Compound; Symmetry; Case; Theory; Calculated minimum direct band gap [eV]; experimental value
tetragonal Zr-Ti-Co-Bi compound ZrTiCo₂Bi₂; P-4m2; on the lattice of ZrTiCo2Sb2; DFT (LDA); 1.140; -
rhombohedral BiSbSe₂Te; R3m; -; PBE+D3(BJ); 0.357; BiSbSe2Te (alloy, R-3m): band gap 0.26 eV (5 K, onset of infrared transmittance)
beta-quartz SiO₂; -; +1.2% biaxial strain in the (0001) plane; DFT (PBE); 5.749; unstrained SiO2 (P42/mnm): optical gap 8.75 eV (single crystal, 290 K, optical absorption threshold)
cubic CsSnI3; Pm-3m; -; GW (G0W0@PBE); 0.767; -
Li2Sn2O5; Ccc2; +1.5% uniaxial strain along [010], other dimensions held; HSE06@PBE; 3.546; -
trigonal GaAl₂As₃ (gallium aluminum arsenide); P3m1; +1.6% uniaxial strain along [1-100]; GW (G0W0@PBE); 1.805; -
rhombohedral Zn₅S₄Se; R3m; +1% uniaxial strain along [1-100]; DFT (LDA); 1.379; -
orthorhombic SnSiO₄; Cmmm; -; PBEsol+U; 1.746; -
hexagonal GeC; P6₃/mmc; at 1 GPa; DFT (LDA); 0.438; -
HfSeTe; -; two-dimensional structure; HSEsol; 1.272; -
tetragonal Be₂Li₂SiS; P4mm; -; HSE06@PBE; 1.572; -
monoclinic BaB₂S₄; Cc; -; HSE06@PBE; 3.742; -
rhombohedral Lu₂Se₃ (lutetium selenide); R-3c; -; DFT (r2SCAN); 2.655; -
tetragonal SrNa₄Se₂F₂; P4/mmm; on the lattice of Na4SrTe2F2; HSE06@PBE; 2.416; -
trigonal MgGeN₂; P3m1; on the lattice of MgSiN2; hybrid DFT (HSE06); 1.945; MgGeN2 (Pna21): band gap 4.28 eV (film, optical transmittance)
rock-salt BaS; -; at 1.5 GPa; PBEsol+D3; 2.247; BaS (NaCl structure, Fm-3m) at ambient pressure: smallest direct gap 3.94 eV (2 K, at X)